DFT results

TaTiW₂ (P4/mmm, No. 123)
functional: vdW-DF-cx
ΔEf: -0.03 eV per atom

Rb₂PtC₂ (P3̄m1, No. 164)
functional: DFT (PBEsol)
remark: without LO-TO splitting
highest-frequency Γ mode without LO–TO splitting: 1791 cm^-1
measured: highest zone-centre phonon 1833 cm⁻¹ (powder, Raman)

rock salt calcium sulfide
functional: rev-vdW-DF2
mean atomic volume: 22.9 Å^3/atom
measured: volume 23.03 Å³/atom (diffraction)

lithium (Li) (Fm3̄m, No. 225)
functional: DFT (PBEsol)
mean atomic volume: 20.2 Å^3/atom
measured: volume 21.35 Å³/atom (diffraction)